We ran r2SCAN with HSE06 band edges on BeTa in contact with a-Al2O3 (remark: a learned potential made the glass; doubtful) and found that its hole barrier is 4.51 eV.
We ran r2SCAN+rVV10 on the Pd(111)/InTaO4(010) interface (remark: this method failed a lab check: a work of adhesion's change between two substrates) and found that its work of separation is 1.35 J/m², its work of adhesion (at most twice the metal's surface energy) is 1.35 J/m² and its contact angle is 107 degrees.
When a film of rhombohedral InSe(0001) on rhombohedral RbHoSe2(11-20), fit 2 is calculated with r2SCAN+rVV10 with HSE06 band edges (remark: 4f levels left out), the valence offset (film less substrate) is -0.457 eV and the conduction offset (film less substrate) is -1.90 eV.
We ran DFT (r2SCAN) on the (0001) surface of Sc5Ge3 (P63/mcm) and found that its work function is 2.63 eV.
When F-43m CdTe(100) on P-3m1 La2O3(0001) is calculated with r2SCAN+rVV10 with HSE06 band edges, the valence offset (film less substrate) is 1.86 eV and the conduction offset (film less substrate) is -2.12 eV.
When a rock-salt NbN(100)/orthorhombic CaSc2O4(001) stack is calculated with r2SCAN+rVV10 (remark: this method failed a lab check: work of separation), the work of separation is 1.94 J/m².
We ran r2SCAN+rVV10 with HSE06 band edges on a film of hexagonal MoTe2(0001) on tetragonal Ba4Sb2O(001) and found that its valence offset (film less substrate) is -0.832 eV and its conduction offset (film less substrate) is -0.580 eV.
We ran DFT (r2SCAN) on bcc Li and found that its shear modulus is 5 GPa and its Young's modulus is 12 GPa. In experiments on it, the shear modulus is 2.83 GPa (acoustic pulse-echo) and the Young's modulus is 11.4 GPa (β (bcc, A2)).
When an orthorhombic MgGeN2(100)/tetragonal Li2CN2(101) stack is calculated with r2SCAN+rVV10, the work of separation is 1.06 J/m², the shortest distance across is 1.82 Å and the interface dipole is 2.41 eV.
We ran r2SCAN+rVV10 on PdS2 on WTeS and found that its binding energy is 16.6 meV/Å², its spacing is 3.21 Å and its interface dipole is -0.0511 eV.
We ran r2SCAN+rVV10 with HSE06 band edges on a film of cubic SrO(100) on hexagonal CdSe(10-10), fit 2 and found that its valence offset (film less substrate) is -0.516 eV and its conduction offset (film less substrate) is 2.80 eV.
We ran DFT (r2SCAN) on TaGa (Cmcm) and found that its shear modulus is 79 GPa and its Young's modulus is 207 GPa.
We ran a dielectric-dependent hybrid+SOC on β-AlGaO3/β-Al0.75In0.25GaO3 on β-Ga2O3(010) (remark: this method failed a lab check: barrier for holes) and found that its hole barrier from the first layer into the second is -0.0256 eV.
When the 2D heterostructure W0.25Mo0.75Se2/PtSeS is calculated with HSE06 with r2SCAN's spin-orbit shift, the calculated lower sheet's gap is 2.11 eV and the calculated upper sheet's gap is 1.78 eV.
We ran r2SCAN+rVV10 on a cubic YZn(111)/body-centered cubic W(111) stack, fit 3 and found that its work of separation is 3.76 J/m², its shortest distance across is 2.64 Å and its contact potential is -0.596 eV.
When a hexagonal AuSn(10-11)/hexagonal Zn(0001) stack is calculated with r2SCAN+rVV10, the work of separation is 1.35 J/m², the shortest distance across is 2.53 Å and the contact potential is 0.294 eV.